Simulation summary

## RuIr (space group P-6m2), lattice parameters set to LiIr values
GGA-PBEsol results
DOS near E_F (about ±0.2 eV): 0.876 states/eV per atom

## CuIr (space group P4/mmm)
GGA-PBEsol results
DOS near E_F (about ±0.2 eV): 1.507 states/eV per atom
Fermi-surface average of v_F: 3.444 10⁵ m/s
VRH shear modulus G: 81.90 GPa
modulus of elasticity (Hill average): 222.3 GPa
C11: 406.3 GPa
C12: 208.8 GPa

## hcp elemental cadmium, +1.6% axial strain along [0001] at fixed cross-section
r²SCAN results
DOS near E_F (about ±0.2 eV): 0.205 states/eV per atom
Fermi-surface average of v_F: 15.02 10⁵ m/s

## γ-molybdenum monocarbide, -1.5% strain applied along the [11-20] axis
GGA-PBE results
DOS near E_F (about ±0.2 eV): 0.212 states/eV per atom
Fermi-surface average of v_F: 5.596 10⁵ m/s
polarization-averaged intraband plasma energy: 4.157 eV
direction-averaged ρλ: 16.75 10⁻¹⁶ Ω m²
strain-induced change in total energy: 4.219 meV atom⁻¹
uniaxial stress (tension positive): -8.445 GPa

## delta′-niobium(III) nitride (space group P63/mmc)
GGA-PBEsol results
DOS near E_F (about ±0.2 eV): 0.202 states/eV per atom
Fermi-surface average of v_F: 4.733 10⁵ m/s
polarization-averaged intraband plasma energy: 3.493 eV
ω_p (basal plane): 3.258 eV
ħω_p,c: 3.919 eV
direction-averaged ρλ: 20.55 10⁻¹⁶ Ω m²
observed: NbN (Fm-3m): plasma energy = 7.17 eV (film, 295 K, Drude-Lorentz fit to published optical spectra), plasma energy = 9.15 eV (film, Drude-Lorentz fit to a published dielectric function), plasma energy = 10.6 eV (film, ellipsometry)

## hcp Y (space group P63/mmc), +1.5% biaxial strain in the (11-20) plane
r²SCAN results
DOS near E_F (about ±0.2 eV): 1.933 states/eV per atom
Fermi-surface average of v_F: 2.698 10⁵ m/s
strain-induced change in total energy: 3.831 meV atom⁻¹
mean in-plane stress (negative in compression): 1.188 GPa

## In2AlAs3 (space group P-3m1)
GGA-PBEsol results
DOS near E_F (about ±0.2 eV): 0.498 states/eV per atom
VRH shear modulus G: 24.44 GPa
modulus of elasticity (Hill average): 66.23 GPa
C11: 109.2 GPa
C12: 55.16 GPa
C13: 64.83 GPa

## NbRuSi (space group F-43m)
GGA-PBEsol results
DOS near E_F (about ±0.2 eV): 1.218 states/eV per atom
Fermi-surface average of v_F: 3.198 10⁵ m/s
VRH shear modulus G: 55.17 GPa
modulus of elasticity (Hill average): 151.5 GPa
C11: 253.7 GPa
C12: 171.4 GPa

## fcc iridium, P = 2.5 GPa
GGA-PBE results
DOS near E_F (about ±0.2 eV): 0.949 states/eV per atom
Fermi-surface average of v_F: 7.656 10⁵ m/s
polarization-averaged intraband plasma energy: 10.44 eV
direction-averaged ρλ: 3.729 10⁻¹⁶ Ω m²
observed: Ir (Fm-3m): product of resistivity and mean free path = 3.8 10⁻¹⁶ Ω m² (film, 295 K, by Fuchs' model, Fuchs-Sondheimer fit of resistivity against thickness)

## CuAl (space group P63/mmc), lattice parameters set to AgAl values
PW91 results
DOS near E_F (about ±0.2 eV): 0.384 states/eV per atom
Fermi-surface average of v_F: 8.021 10⁵ m/s

## AlRhCu6 (space group P-6m2)
GGA-PBEsol results
DOS near E_F (about ±0.2 eV): 0.372 states/eV per atom
VRH shear modulus G: 58.61 GPa
modulus of elasticity (Hill average): 158.1 GPa
C11: 260.1 GPa
C12: 157.0 GPa
C13: 107.4 GPa

## Hf2TaC2N (space group P-3m1)
GGA-PBEsol results
DOS near E_F (about ±0.2 eV): 0.245 states/eV per atom
VRH shear modulus G: 204.0 GPa
modulus of elasticity (Hill average): 496.9 GPa
C11: 550.4 GPa
C12: 143.4 GPa
C13: 182.8 GPa